Simulation summary

Formula & Space group & System & Functional & Remark & Result & experiment \\
\hline
layered NbLiO$_{2}$ & - & +2% equibiaxial strain in (11$\bar{2}$0) & LDA (VWN) & - & theoretical direct band gap 1.457 eV & - \\
WLiCsO$_{4}$ & F$\bar{4}$3m & - & AM05 & - & atomic volume 21.5 Å3/atom & - \\
ZnTe & F$\bar{4}$3m & - & SCAN & - & atomic volume 28.2 Å3/atom & volume 28.22 Å³/atom (diffraction) \\
ZnCdSSe & P3m1 & - & PBE+D3(BJ) & - & formation enthalpy -0.67 eV per atom & - \\
Sn$_{2}$LaKO$_{6}$ & Fm$\bar{3}$m & - & PBE0@PBE & - & theoretical energy gap 4.02 eV & - \\
MgZnSe2 & P3m1 & - & HSE06 & - & theoretical direct band gap 2.619 eV & - \\
KH & Fm$\bar{3}$m & - & HSE06 & - & theoretical energy gap 4.52 eV & - \\
NbLiO$_{3}$ & C2/m & +1% strain applied along the [010] axis & r2SCAN+rVV10 & doubtful & electron effective mass m* 1.36 m_0 & - \\
PtNbS$_{4}$ & P2/m & - & PBE+D3(BJ) & - & mass density 6.108 g/cm^3; ⟨d$_{NN}$⟩ 2.425 angstrom; a-axis lattice constant 5.429 angstrom; unit-cell parameter b 3.498 angstrom; c 5.960 angstrom; β angle of the conventional unit cell 90.85 deg & - \\
NbKSe$_{2}$ & P6$_{3}$/mmc & -3% equibiaxial strain in (0001) & GGA-PBE & without LO-TO splitting & highest phonon wavenumber at q = 0 (without LO–TO splitting) 309 cm⁻¹ & - \\
Al$_{3}$ScO$_{6}$ & R3 & lattice fixed to that of GaAl$_{3}$O$_{6}$ & TPSS & - & theoretical direct band gap 5.682 eV & - \\
B-Nb$_{2}$O$_{5}$ & - & - & GGA-PBE & - & hole effective mass (harmonic mean over directions) 4.247 m_0 & - \\
VAsO5 & Pmn21 & -2.25% biaxial strain in the (001) plane & PBE+D3(BJ) & - & longest O–neighbour distance in the first coordination sphere 2.047 angstrom; strain perpendicular to the (001) plane 2.148 % & - \\
MoTa$_{5}$C$_{6}$ & C2/m & - & SevenNet-0 (machine-learned potential) & - & Voigt–Reuss–Hill shear modulus 108.8 GPa; Young's modulus E in the Hill approximation 292.9 GPa; VRH Poisson's ratio 0.346; aggregate compressional wave velocity V$_{P}$ 5.891 km s⁻¹; transverse acoustic velocity v$_{T}$ in polycrystalline form 2.857 km s⁻¹; Debye temperature from elastic wave velocities 428.0 K & - \\
AlCuAg & I4mm & P = 16 GPa & GGA-PBEsol & - & electronic density of states near the Fermi level (within about 0.2 eV) 0.211 states/eV per atom; average Fermi velocity 10.94 10⁵ m/s & - \\
Ba2NbSnO6 & P4/mmm & - & revTPSS & doubtful & electronic density of states near the Fermi level (within about 0.2 eV) 0.127 states/eV per atom & - \\
CrSi & Pm$\bar{3}$m & - & SCAN & - & magnetic moment 0.96 μB per atom & - \\
Ge$_{3}$Si$_{3}$N$_{8}$ & P$\bar{6}$ & +2% biaxial (0001) strain at constant perpendicular cell length & HSE06@PBE & - & theoretical direct band gap 3.917 eV & - \\
Cu$_{5}$Na$_{3}$O$_{4}$ & Cm & -2.4% equibiaxial strain in (001) & GW (G0W0 from PBE) & - & theoretical energy gap 1.83 eV & - \\
Mg$_{2}$SSe & P$\bar{4}$m2 & +1.2% equibiaxial strain in (001) & GGA-PBE & - & theoretical energy gap 2.75 eV & - \\
Sn2TeO5 & C2/c & - & LAK & doubtful: it includes the strain energy of another functional's geometry & formation enthalpy -1.28 eV per atom & - \\
Sr3GaPO7 & P63mc & - & MACE-MPA-0 (machine-learned potential) & - & lowest q = 0 optical phonon frequency ν$_{opt}$ (minus sign if imaginary) -157.2 cm⁻¹ & - \\
rock-salt PbSe & Fm$\bar{3}$m & - & PET-OMAD-S (machine-learned potential) & - & aggregate compressional wave velocity V$_{P}$ 3.023 km s⁻¹; transverse acoustic velocity v$_{T}$ in polycrystalline form 1.606 km s⁻¹; Debye temperature from elastic wave velocities 175.0 K & longitudinal speed of sound 3200 m/s (300 K, ultrasonic pulse-echo), transverse speed of sound 1750 m/s (300 K, ultrasonic pulse-echo), Debye temperature 138 K (cubic, single crystal) \\
Fe$_{2}$Ba$_{3}$O$_{5}$S & P4/mmm & - & GGA-PBE & doubtful: it includes the strain energy of another functional's geometry & formation enthalpy -1.95 eV per atom & - \\
perovskite ZnKF$_{3}$ & Pm$\bar{3}$m & -1.5% strain applied along the [001] axis & GGA-PBEsol & - & energy difference ΔE with respect to the unstrained lattice 1.235 meV atom⁻¹ & - \\
MoSSe & - & sheet & HSE06 & doubtful & electron affinity χ 4.18 eV & - \\
CdCuO2 & R3m & +0.5% uniaxial strain along [0001] & LDA & - & magnetic moment 0.00 μB per atom & - \\
TiPbS2Se2 & P3m1 & -0.75% biaxial strain in the (0001) plane & rev-vdW-DF2 & - & atomic volume 23.1 Å3/atom & - \\
Cd6S5Se & P3m1 & - & optB88-vdW & - & atomic volume 26.7 Å3/atom & - \\
BiAuSr & P6$_{3}$/mmc & +1% equibiaxial strain in (10$\bar{1}$0) & r²SCAN & without LO-TO splitting & highest phonon wavenumber at q = 0 (without LO–TO splitting) 122 cm⁻¹ & - \\
CdCu5O6 & Cm & - & LDA & - & average Cu-site bond length (4 nearest neighbors) 1.918 angstrom & - \\
LuLaO$_{3}$ & P3m1 & - & GW (G0W0 from PBE) & doubtful: the result may have an error that comes from the set-up or the analysis & theoretical energy gap 4.71 eV & LuLaO3 (perovskite, Pnma): optical gap 5.6 eV \\